With GGA-PBEsol, we obtain for CdPbSeTe (P3m1) (in the CdHgSeTe lattice) a N(E) within ~0.2 eV of E_F of 0.065 states/eV per atom.
Calculations on Ag3Cu3Sn2 (Pm) (-2% biaxial strain parallel to (001)) with PET-OMAD-S (machine-learned potential) yield a strain energy of 3.653 meV per atom and an average in-plane stress (tensile positive) of -1.865 GPa.
With GFN1-xTB (tight binding), we obtain for TaWMo2S8 (P3m1) (remark: doubtful: it relaxed to a cell whose proportions differ from the given one's by over 8%) a single-crystal elastic constant C33 of 88.47 GPa, a single-crystal elastic constant C44 of 7.11 GPa and a ν_VRH of 0.303.
Calculations on SnSi2O6 (C2) (ε_[100] = +0.5%, uniaxial) with rigid-ion Morse (force field) yield a strain energy of 0.044 meV per atom and an applied uniaxial stress (σ > 0 for tension) of 0.230 GPa.
Calculations on Co3Ru2Si10 (I4/mmm) with PET-OMat-S (machine-learned potential) yield a mean atomic volume of 14 Å³ per atom.
With GGA-PBEsol, we obtain for Ge7Si (C2/m) (+0.5% biaxial strain in the (001) plane) a mean atomic volume of 23 Å³ per atom.
Calculations on SrCaTi2O6 (P4mm) (+2.4% biaxial strain in the (001) plane) with GGA-PBEsol yield a mean atomic volume of 12 Å³ per atom.
With rVV10, we obtain for an ultrathin sheet of GeSb2Se2Te2 (uniaxial strain ε_xx = -0.75%, x ∥ shortest lattice vector) a strain energy of 0.308 meV per atom and a uniaxial stress as force per unit width (positive for tension) of -0.595 N/m.
Calculations on Co6Pd14Bi7 (R-3) with GGA-PBE yield a lattice parameter a of 12.14 Å and a c of 11.20 Å.
Calculations on scheelite hafnium germanate (ε_[110] = +1.5%, uniaxial) with HSE06@PBE yield a calculated direct band gap of 5.840 eV.
Experimentally, unstrained Cu2SnS3 (Cc) has a volume of 20.06 Å³/atom (293 K, diffraction). With GGA-PBEsol, we obtain for Cu2SnS3 (Cc) (-0.8% biaxial strain in the (100) plane) a mean atomic volume of 19 Å³ per atom.
Experimentally, OsP2 (Pnnm) has an optical gap of 1.2 eV (at 300 K, by optical reflectance, on a polycrystal). With HSE, we obtain for marcasite-type osmium diphosphide a calculated E_g of 1.5 eV.
With PBE0, we obtain for Ga3B2N5 (I-4m2) (applied [001]–[110] shear of +4.5%) a calculated E_g of 4.9 eV.
Calculations on Hf9Mo4Co (P63/mmc) with GGA-PBE yield an E_form of -0.2 eV per atom.
Experiment gives YTaO4 (C2/c) a band gap of 5.0 eV (transmittance). With PBE+U, we obtain for yttrium tantalate (P-4m2) a calculated direct band gap of 2.752 eV.
With HSE03, we obtain for SnGeTe2 (Pm) a calculated E_g of 0.2 eV.
Calculations on WVS3Se (P3m1) with rVV10 yield a mean atomic volume of 19 Å³ per atom.
Calculations on calcium phosphide (P-3m1) (ε_[11-20] = -1%, uniaxial) with PBE0 yield a calculated E_g of 2.4 eV.
Calculations on copper antimony ditelluride (R3m) with WC yield a N(E) within ~0.2 eV of E_F of 0.380 states/eV per atom and an average electron speed at the Fermi level of 3.687 10⁵ m/s.
In the lab, Mn2SeTe (alloy, P63mc) shows a band gap of 2.7 eV (film, UV-visible optical transmission). Calculations on Mn2SeTe (P2/m) with revTPSS yield a calculated E_g of 0.4 eV.
With PET-MAD-S 1.6 (machine-learned potential), we obtain for BaAg2TiSe4 (I222) (-1% biaxial strain parallel to (010)) a mean atomic volume of 27 Å³ per atom.
Calculations on CaFe2Ni3As3 (Cmcm) with GGA-PBE yield a lattice parameter a of 3.681 Å, a lattice parameter b of 12.34 Å and a c of 11.78 Å.
Calculations on silica (P6322) (-1.2% biaxial strain parallel to (10-10)) with SevenNet-0+D3(BJ) (machine-learned potential) yield a strain energy of -1.379 meV per atom and an average in-plane stress (tensile positive) of 0.245 GPa.
Calculations on tetragonal perovskite barium titanate (P = 2 GPa) with GGA-PBEsol yield a ΔV/V_0 of -1.437 %.